1. monoclinic CrLiO₂ [C2/m, no. 12], neutral vacancy on the O sublattice, 32-atom supercell: HSE06 hybrid DFT calculated maximum bandgap in the neighbourhood of the Fermi energy 2.752 eV, calculated HOMO-LUMO gap 2.752 eV, net spin magnetic moment per cell 0.000 Bohr magnetons, maximum local spin moment 3.192 Bohr magnetons
2. ordered Hf₀.₅Zr₀.₅S₂, 2D slab: HSE06 hybrid DFT EA 5.01 eV
3. hexagonal Mn₃Ge(0001) surface [P6₃/mmc, no. 194], 4.2 Å thin film: GGA-PBE electron work function 4.59 eV
4. tetragonal Mn₂CaGe₂ [I4/mmm, no. 139]: GGA-PBEsol near-Fermi-level density of states (DOS, window half-width ≈ 0.2 eV) 0.574 states/eV per atom, spin polarization around the Fermi energy -27.79 %, maximum local spin moment 2.112 Bohr magnetons [experiment: ordered moment 2.67 μB (for Mn, 2 K, neutron powder diffraction)]
5. CrB-type PtZr(001) surface, 8.5 Å thin film: GGA-PBEsol electron work function 4.16 eV
6. NiMn [R-3m]: r2SCAN meta-GGA (remark: doubtful) formation energy 0.36 eV per atom
7. Ge4TeS3, sheet: PBE0@PBE E_vac − E_VBM 5.12 eV
8. tetragonal Al₄As₃PO₁₆ [I4̄, no. 82]: MACE-MPA-0 (machine-learned potential) Debye temperature derived from elastic moduli 353.2 K
9. ordered SnSe₀.₅S₁.₅, neutral vacancy on the S sublattice in a sheet, 36-site supercell, all Δμ = 0 relative to the elemental phases: DFT-LDA (remark: doubtful: it includes the strain energy of another functional's geometry) E_f 1.84 eV
10. Al2SbP [R3m], (11-20) surface, 4.1 Å film: HSE06 hybrid DFT calculated lowest direct bandgap 2.632 eV
11. tetragonal ordered Ge₀.₅Si₂.₅N₄ [I4̄, no. 82], neutral vacancy on the N sublattice (next to 3 Si), 28-atom supercell: AM05 (remark: doubtful) net spin magnetic moment per cell 0.333 Bohr magnetons, maximum local spin moment 0.126 Bohr magnetons
12. C49 HfSi2 [Cmcm], (110) surface, 7.1 Å film: PW91 near-Fermi-level density of states (DOS, window half-width ≈ 0.2 eV) 0.404 states/eV per atom
13. cubic V(110) surface [Im3̄m, no. 229], 16.7 Å thin film: vdW-DF-C09 electron work function 4.45 eV [experiment: V (Im-3m): work function 4.3 eV (bulk)]
14. monoclinic ordered Si₀.₅Ge₀.₁₂₅Sn₀.₃₇₅ [P2, no. 3], substitutional Sb impurity at the Sn site (next to 2 Si and 2 Sn), 1 of 12 replaced: GGA-PBE energy of substitution 0.34 eV
15. β-PbLi(110) surface, 12.6 Å thin film: GGA-PBE electron work function 3.75 eV
16. vacancy-ordered double perovskite SnCs₂Cl₆(110) surface, 7.3 Å thin film: HSE06@PBE E_vac − E_VBM 8.22 eV
17. tetragonal Sn₃CdPb₂Te₆ [P4/mmm, no. 123], neutral vacancy on the Te sublattice (next to 4 Cd and 2 Sn), 24-atom supercell: GGA-PBEsol calculated HOMO-LUMO gap 0.000 eV
18. KHg2 [Imma], (110) surface, 6.5 Å film: DFT-LDA (remark: doubtful) electron work function 3.06 eV
19. Nb₂C, film, in (101̄0) orientation,, ~11 Å thick, outermost Nb replaced by W: DFT-LDA electron work function 4.35 eV
20. CdHgSe2 [Pmn21], Bi substituting for Se (next to 1 Cd and 3 Hg), 12.5% Bi: r2SCAN meta-GGA calculated HOMO-LUMO gap 0.000 eV
21. monoclinic PtPdRb₄C₄ [C2/m, no. 12]: GGA-PBEsol lattice parameter along the a axis 13.94 Å, lattice constant b 5.341 Å, lattice parameter c 9.249 Å, ρ_calc 4.457 g/cm^3, average nearest-neighbour interatomic distance 2.153 Å, angle β between the conventional lattice vectors a and c 131.6 degrees
22. TiO₂, film, in (100) orientation,, ~12 Å thick, outermost O replaced by Se: PW91 EA 5.41 eV
23. TaSiC2 [P63mc], (10-10) surface, 11.1 Å film: GGA-PBE near-Fermi-level density of states (DOS, window half-width ≈ 0.2 eV) 0.206 states/eV per atom
24. orthorhombic Ag₃LiO₂ [Ibam, no. 72], substitutional Cd impurity at the Li site, 1 of 4 replaced: AM05 energy of substitution 2.30 eV
25. monoclinic ordered Sb₂Se₁.₅Te₁.₅ [Cm, no. 8]: PBE+D3(BJ) lattice parameter along the a axis 19.48 Å, lattice constant b 4.149 Å, lattice parameter c 7.187 Å, ρ_calc 6.375 g/cm^3, average nearest-neighbour interatomic distance 2.890 Å, angle β between the conventional lattice vectors a and c 97.09 degrees
26. trigonal In₆PN₅(101̄0) surface [P31m, no. 157], 16.4 Å thin film: r2SCAN meta-GGA surface energy σ 1.37 J m-2
27. trigonal Al₄Ga₂PAs₅ [P3m1, no. 156], neutral As-on-Ga antisite (site 1 of 2), 36-atom supercell: GGA-PBEsol calculated maximum bandgap in the neighbourhood of the Fermi energy 0.268 eV, calculated HOMO-LUMO gap 0.268 eV
28. 4H-SiC [P6₃mc, no. 186], substitutional N impurity at the C site (site 2 of 2), (0001)-oriented, in-plane biaxial strain of -1%, 1 of 16 sites doped: PW91 (remark: doubtful: it includes the strain energy of another functional's geometry) energy of substitution 0.15 eV
29. tetragonal CuO(101) surface [P4₂/mmc, no. 131], 7.7 Å thin film: DFT-LDA (remark: doubtful: it includes the strain energy of another functional's geometry) surface energy σ 1.00 J m-2
30. orthorhombic Rh₃Te₂ [Cmcm, no. 63], substitutional Br impurity at the Te site (7-fold site), x_Br = 12.5%: GGA-PBEsol near-Fermi-level density of states (DOS, window half-width ≈ 0.4 eV) 0.695 states/eV per atom
31. Bi, film, in (0001) orientation,, ~8 Å thick, outermost Bi replaced by Sb: rSCAN (remark: doubtful) electron work function 4.90 eV
32. monoclinic SnGeSb₄Te₈ [Cm, no. 8]: PBE+D3(BJ) lattice parameter along the a axis 27.40 Å, lattice constant b 4.284 Å, lattice parameter c 7.427 Å, ρ_calc 6.501 g/cm^3, average nearest-neighbour interatomic distance 2.983 Å, angle β between the conventional lattice vectors a and c 95.24 degrees